As measured, CaSnSiO5 (C2/c) has a static permittivity of 11.4 (polycrystal, microwave dielectric measurement).
Q: What does r²SCANh give for malayaite (CaSnSiO5)?
A: The static dielectric constant is 17.1.

Task: estimate the HSE06 result for weberite Sr2Sb2O7.
Answer: static dielectric constant 13.8

Q: What does r2SCAN give for MgAl2SiN4 [I-42m]?
A: The static dielectric constant is 8.1.

Task: estimate the HSEsol result for CdBe4Te5 [I-4m2, No. 119].
Answer: static dielectric constant 8.7

Task: estimate the r²SCANh result for MgGeAs2 [I-42d].
Answer: static dielectric constant 11.3

Q: What does r²SCAN+rVV10 give for ordered Mg0.6Hg0.4Se [I-4m2, No. 119]?
A: The static dielectric constant is 11.5.

Task: estimate the r²SCANh result for Bi2MoO6 [Pca2_1, No. 29].
Answer: static dielectric constant 40.3

Q: What does r²SCAN, with HSE06's ε∞ give for Mg5NiO6 [C2/m, No. 12]?
A: The static dielectric constant is 9.8.

Task: estimate the r²SCANh result for Sr3Ge2O7 [I4/mmm, No. 139].
Answer: static dielectric constant 16.1

Q: What does r²SCAN+U, with HSE06's ε∞ give for Ba2CuTeO6 [I4/mmm, No. 139]?
A: The static dielectric constant is 16.8.

Q: What does r2SCAN give for AgCuZnGeTe4 [I-4, No. 82]?
A: The static dielectric constant is 15.0.

Q: What does HSE06 give for Ag2ZnSiS4 [Pc, No. 7]?
A: The static dielectric constant is 8.3.

Task: estimate the r²SCANh result for Na2Nb4O11 [R3c].
Answer: static dielectric constant 83.5

Task: estimate the HSE06 result for gamma-Ca2SiO4.
Answer: static dielectric constant 7.7

Task: estimate the r²SCAN+U, with HSE06's ε∞ result for YCrO4 [I41/a].
Answer: static dielectric constant 16.0

In the lab, Ba3ZnNb2O9 (perovskite) shows a static permittivity of 41 (ceramic, 9.5 GHz, annealed in N2).
Task: estimate the r2SCAN result for Ba3ZnNb2O9 [P-3m1].
Answer: static dielectric constant 52.3

Q: What does HSEsol give for InAsS4 [I-4, No. 82]?
A: The static dielectric constant is 8.4.

Task: estimate the r2SCAN result for beta-La2WO6.
Answer: static dielectric constant 35.1

Task: estimate the r2SCAN result for xenotime-type ScAsO4.
Answer: static dielectric constant 12.7

Q: What does PBE0 give for LiBeBO3 [P-1, No. 2]?
A: The static dielectric constant is 5.9.

Task: estimate the r²SCANh result for SrSnGeO5 [C2/c, No. 15].
Answer: static dielectric constant 10.9

Task: estimate the r²SCANh result for MgSnAsP [I2_12_12_1, No. 24].
Answer: static dielectric constant 10.8

Q: What does r²SCAN+U, with HSE06's ε∞ give for Fe9Ga2O12 [P-1]?
A: The static dielectric constant is 15.4.

Q: What does r²SCANh give for ordered HgGe0.5Si0.5P2 [I-4, No. 82]?
A: The static dielectric constant is 15.8.